1. tantalum niobium carbide Ta$_{2}$NbC$_{3}$ (space group Immm), (0 0 1) slab, 18.9 Å thick film: DFT (PBE) E$_{vac}$ − E$_{F}$ 4.16 eV
2. chromium trichloride (CrCl$_{3}$), 2D sheet: DFT (PBEsol) total magnetic moment per atom 0.75 Bohr magnetons per atom
3. indium gallium oxide InGaO$_{3}$ (space group R-3), (0001) slab, 19.1 Å thick film: DFT (PBE) E$_{surf}$ 1.01 J m⁻²
4. α-aluminium oxide (space group R-3c): DFT (PBE) unit cell dimension a 4.809 Å, c-axis lattice parameter 13.12 Å [lab value: a = 4.754, c = 12.982 Å (diffraction)]
5. lutetium orthoniobate (LuNbO$_{4}$) (space group I4$_{1}$/amd), (1 1 0) slab, 10.1 Å thick film: HSE06@PBE ionization potential (IP) 8.73 eV
6. ordered W$_{0.5}$Mo$_{0.5}$SeTe (space group P-6m2), neutral selenium-on-tellurium antisite defect, periodic cell with 24 atoms: rev-vdW-DF2 average outward movement of the atoms coordinating the defect site -0.040 Å, largest atomic shift in the host crystal 0.042 Å
7. TaWS$_{2}$Se$_{2}$ (space group P3m1), antimony substituting for selenium (next to 3 W), 1-in-8 replacement: r²SCAN+rVV10 unit cell dimension a 3.332 Å, c-axis lattice parameter 12.75 Å, average nearest-neighbor distance at the 3-coordinate dopant site 2.761 Å, relative change in mean atomic volume 1.584 %
8. CuInP2Se6 (space group P-31c), sheet, 2 layers: PBE+D3 electron affinity 4.84 eV
9. ScSbSeTe$_{2}$ (space group R3m), 2D sheet, layer count 1: PBE+D3(BJ) (remark: doubtful) effective mass of electrons 0.58 m_e
10. phenacite-type germanium(IV) nitride: PET-OMAD-S+D3(BJ) (machine-learned potential) E$_{form}$ -0.27 eV/atom [lab value: Ge3N4 (phase not stated): formation enthalpy = -15.7 kcal/mol (298 K)]
11. barium dichloride (BaCl$_{2}$) (space group Pnma): DFT (PBEsol) unit cell dimension a 7.761 Å, b lattice parameter 4.675 Å, c-axis lattice parameter 9.331 Å [lab value: a = 7.865, b = 4.731, c = 9.421 Å (quoted from Brackett et al., on the paper's own axes)]
12. Al2AsSb (space group P3m1), Te substituting for As, 1 in 9: PBE+D3(BJ) (remark: doubtful) net spin magnetisation per cell 0.000 Bohr magnetons, largest atomic spin magnetic moment 0.000 Bohr magnetons
13. TiAu4 (space group I4/m): EAM (force field) average volume per atom 17.4 Å3/atom
14. Zn-Al compound Zn$_{2}$Al$_{3}$ (space group C2/m), mercury substituting for zinc, 1-in-14 replacement: revPBE electronic density of states near the Fermi level (within about 0.4 eV) 0.343 states/eV per atom
15. Hg-Ag compound HgAg$_{3}$ (space group Pm-3m): LDA (VWN)+SOC electronic density of states near the Fermi level (within about 0.2 eV) 0.254 states/eV per atom, average electron speed at the Fermi level 12.80 10⁵ m/s
16. AlBN$_{2}$ (space group Pmc2$_{1}$), (0 1 0) slab, 5.0 Å thick film: HSE06 hybrid DFT computed E$_{g}$ (direct) 3.001 eV
17. Pb$_{6}$S$_{5}$Se (space group C2/m), (1 0 0) slab, 12.8 Å thick film: DFT (PBE) electron affinity 3.43 eV
18. NiAs-type CrSb (space group P63/mmc), (10-10) surface, 6.8 Å film: PET-OMat-S (machine-learned potential) E$_{surf}$ 0.90 J m⁻²
19. Au2AlGa3 (space group Pn-3m): SevenNet-l3i5 (machine-learned potential) v$_{t}$ (polycrystal) 0.842 km/s, Debye temperature (elastic) 106.1 K
20. HfSnS4 (space group P-3m1), As substituting for S (next to 3 Hf), 1 in 16: PBE0 (remark: doubtful) net spin magnetisation per cell 0.012 Bohr magnetons, largest atomic spin magnetic moment 0.002 Bohr magnetons
21. TaNbC2 (space group P4/mmm), (110) surface, 4.5 Å film: r²SCAN+D3(BJ) E$_{vac}$ − E$_{F}$ 3.25 eV
22. SnSO (space group Pna2$_{1}$): r2SCAN meta-GGA (remark: doubtful: it includes the strain energy of another functional's geometry) mixing enthalpy with respect to Pbcn SnO$_{2}$ and Pbcn SnS$_{2}$ 227.5 meV/atom
23. cubic scandium mononitride, (0 0 1) slab, 13.5 Å thick film: DFT (PBEsol) E$_{surf}$ 1.35 J m⁻²
24. ordered Ta$_{0.5}$Nb$_{0.5}$B (space group Amm2): PET-OMAD-S (machine-learned potential) average volume per atom 11.2 Å3/atom
25. ordered Ga$_{0.5}$Al$_{0.5}$N (space group Cm), neutral gallium vacancy (site 2 of 3), 36-atom supercell, referenced to the pure elements: DFT (PBEsol) E$_{form}$ 7.65 eV
26. orthorhombic manganese monophosphide, (0 0 1) slab, 11.7 Å thick film: DFT-LDA (remark: doubtful: it includes the strain energy of another functional's geometry) E$_{surf}$ 2.74 J m⁻²
27. Pd-Cd-Hg-Al compound PdCdHgAl (space group Pm): MACE-MPA-0 (machine-learned potential) v$_{t}$ (polycrystal) 1.309 km/s, Debye temperature (elastic) 162.6 K
28. CaAgP (space group P-62m): DFT (PBEsol) unit cell dimension a 6.923 Å, c-axis lattice parameter 4.144 Å, D$_{calc}$ 5.181 g cm⁻³, average nearest-neighbor distance ⟨d$_{NN}$⟩ 2.718 Å, mean nearest-neighbour (NN) distance of phosphorus for a coordination number of 9 2.812 Å [lab value: a = 7.043, c = 4.161 Å (hexagonal ordered-Fe2P type, 300 K, powder XRD)]
29. niobium cadmium antimonide Nb$_{2}$Cd$_{3}$Sb$_{4}$ (space group P-43m): PET-OMAD-S (machine-learned potential) E$_{form}$ 0.24 eV/atom
30. rock-salt thorium monosulphide, (1 1 0) slab, 10.0 Å thick film: r2SCAN meta-GGA electronic density of states near the Fermi level (within about 0.2 eV) 0.878 states/eV per atom
31. MoSSe (space group Cm), 2D sheet, layer count 1: DFT-LDA (remark: doubtful) harmonic average of the effective mass of holes over crystal directions 0.589 m_e
32. Ge$_{2}$N$_{2}$O (space group Cmc2$_{1}$): MACE-MPA-0 (machine-learned potential) compression modulus 81 GPa